{"compound": "(100) Ag2HgSiTe4 surface", "space_group": "I-42m", "system": "12.6 Å film", "method": "PBEsol", "electron affinity [eV]": 4.53}
{"compound": "Be4TeO7", "space_group": "F-43m", "system": "neutral Vac_O defect (4-fold site), 48-atom cell", "method": "HSE06@PBE", "calculated widest gap near the Fermi level [eV]": 2.345, "calculated gap between filled and empty levels [eV]": 0.869}
{"compound": "NiAs-type CrSb", "method": "PBEsol", "energy of formation [eV/atom]": 0.15, "experiment": "formation enthalpy -5.999 kJ/mol (powder, 298 K, high-temperature direct synthesis calorimetry)"}
{"compound": "InS", "space_group": "P63/mmc", "method": "PET-MAD-S 1.6+D3(BJ) (machine-learned potential)", "volume [Å³/atom]": 26.3, "experiment": "InS (Pnnm): volume 23.29 Å³/atom (diffraction)"}
{"compound": "Sc2InN3", "space_group": "C2/m", "method": "PBEsol", "volume [Å³/atom]": 11.6}
{"compound": "rock salt ScN", "method": "PET-MAD-S 1.6 (machine-learned potential)", "shear modulus (Hill average) [GPa]": 171.0, "Young's modulus (Hill average) [GPa]": 400.2, "elastic constant C11 [GPa]": 423.3, "elastic constant C12 [GPa]": 91.72, "elastic constant C44 [GPa]": 174.6, "Poisson's ratio (Hill average)": 0.170}
{"compound": "PdS2", "system": "neutral S vacancy in a sheet, 24-atom cell", "method": "r2SCAN", "height between the outermost atoms [Å]": 1.425, "mean outward shift of the defect site's first shell of neighbours [Å]": -0.217, "largest shift of a host atom [Å]": 0.566}
{"compound": "SnO2", "space_group": "I4/m", "system": "neutral Vac_O defect (site 2 of 2), 36-atom cell", "method": "PBE0@PBE", "remark": "doubtful", "calculated widest gap near the Fermi level [eV]": 2.239, "experiment": "undoped SnO2 (phase not stated): band gap 3.6 eV (macroscopic bulk)"}
{"compound": "ordered Sn0.5Ge0.5", "space_group": "Fmmm", "system": "under +3% of biaxial strain in the (001) plane", "method": "PBE", "lattice constant a [Å]": 5.647, "lattice constant b [Å]": 6.284, "lattice constant c [Å]": 11.11}
{"compound": "ordered In0.5Ga0.5As", "space_group": "P-4m2", "system": "neutral Vac_In defect (site 1 of 2), 24-atom cell, from the pure elements", "method": "MACE-MPA-0+D3(BJ) (machine-learned potential)", "defect formation energy [eV]": 2.40}
{"compound": "rutile TiO2", "space_group": "P42/mnm", "system": "neutral Ti vacancy, 24-atom cell", "method": "HSEsol", "calculated widest gap near the Fermi level [eV]": 1.580, "calculated gap between filled and empty levels [eV]": 1.436, "net spin moment of the cell [μB]": 4, "largest spin moment on one atom [μB]": 0.939, "experiment": "undoped TiO2 (rutile, P42/mnm): band gap 3.05 eV (approximate)"}
{"compound": "Si5C3Ge2", "space_group": "I-4m2", "method": "PW91", "density of states within about 0.4 eV of the Fermi level [states/eV per atom]": 0.211}
{"compound": "Sn3SiO8", "space_group": "C2/m", "method": "SevenNet-l3i5+D3(BJ) (machine-learned potential)", "bulk modulus [GPa]": 196}
{"compound": "(010) α-TiO surface", "space_group": "C2/m", "system": "4.1 Å film", "method": "r2SCAN", "density of states within about 0.2 eV of the Fermi level [states/eV per atom]": 0.394}
{"compound": "Y2Sc2InN5", "space_group": "C2/m", "method": "HSE06+D3(BJ)", "calculated widest gap near the Fermi level [eV]": 1.760, "calculated gap between filled and empty levels [eV]": 1.760}
{"compound": "ZnO", "method": "optB88-vdW", "calculated band gap [eV]": 1.00, "experiment": "band gap 3.2 eV (300 K)"}
{"compound": "(10-11) Cu2Al3 surface", "space_group": "P-3m1", "system": "8.8 Å film", "method": "PBE", "density of states within about 0.2 eV of the Fermi level [states/eV per atom]": 0.387}
{"compound": "(010) SnSi2CGe2 surface", "space_group": "Imm2", "system": "3.8 Å film", "method": "PBEsol", "surface energy [J/m2]": 0.80}
{"compound": "ordered Mg0.5Zn0.5Se", "space_group": "P63mc", "method": "LDA", "mean electron mass [m_e]": 0.11}
{"compound": "Ag2NiSn", "space_group": "Pmn21", "system": "(100) surface, 6.8 Å film", "method": "PET-OMat-S (machine-learned potential)", "surface energy [J/m2]": 0.70}
{"compound": "TiWGe2Si2", "space_group": "F222", "system": "V substituting for Ti, 16.7% V", "method": "r2SCAN", "density of states within about 0.4 eV of the Fermi level [states/eV per atom]": 0.371}
{"compound": "MoGeO4", "space_group": "Cmmm", "method": "PBE", "remark": "not the ground state", "density of states within about 0.2 eV of the Fermi level [states/eV per atom]": 0.392, "spin polarisation near the Fermi level [%]": 73.17, "largest spin moment on one atom [μB]": 0.895}
{"compound": "ordered In0.5Ga0.5S", "space_group": "R3m", "system": "2D slab, 3 layers", "method": "HSE06@PBE", "calculated band gap [eV]": 1.92}
{"compound": "rhombohedral Bi2Se3", "space_group": "R-3m", "system": "sheet, 3 layers", "method": "PET-OMat-S+D3(BJ) (machine-learned potential)", "cleavage energy [J/m2]": 0.37}